Formula, Symmetry, System, lab value, Method, Remark, Result
In2GaAlO6, P-6m2, -, -, SevenNet-l3i5 (machine-learned potential), -, cell volume per atom 12 Å^3/atom
MoFeB8, C2/m, -, -, DFT (PBE), -, shortest B–neighbor distance in the first coordination shell 1.718 Å; maximum first-shell bond length around boron 2.030 Å
CO2, P3121, -, -, r2SCAN meta-GGA, doubtful: it includes the strain energy of another functional's geometry, ΔE (vs. P41212 phase) 86.47 meV atom⁻¹
MgZnO2, P3m1, -, -, DFT-LDA, -, cell volume per atom 11 Å^3/atom
RuCoSi4, R-3m, -, -, PET-OMat-S (machine-learned potential), -, cell volume per atom 14 Å^3/atom
InGa2AlSb4, R3m, -1% uniaxial deformation along [11-20], -, DFT (PBEsol), -, strain energy 0.671 meV atom⁻¹; uniaxial normal stress (compression negative) -0.704 GPa
In2SeS, -, ultrathin sheet, -, DFT-LDA, doubtful, ionisation energy 6.5 eV
AlN, F-43m, "+2% uniaxial strain along [001], other dimensions held", "AlN (F-43m): smallest direct gap = 5.93 eV (film, spectroscopic ellipsometry)", GW (G0W0 from PBE), -, calculated smallest valence-to-conduction band gap at the same k-point 5.182 eV
trigonal selenium, -, -1.5% uniaxial deformation along [11-20], unstrained Se (P3121): volume = 26.10 Å³/atom (diffraction), PBE+D3(BJ), -, cell volume per atom 24 Å^3/atom
Ti2PN, P4/mmm, -, -, DFT (PBE), -, N(E) within ~0.2 eV of EF 0.580 states/eV per atom; mean Fermi velocity ⟨vF⟩ 5.166 10⁵ m/s
wurtzite aluminum phosphide, P6_3mc, -, -, r2SCAN meta-GGA, -, cell volume per atom 21 Å^3/atom
WMo2GeSi5, Cm, -1.2% uniaxial strain along [010], -, r2SCAN meta-GGA, -, maximum first-shell bond length around germanium 2.667 Å; average transverse strain 0.168 %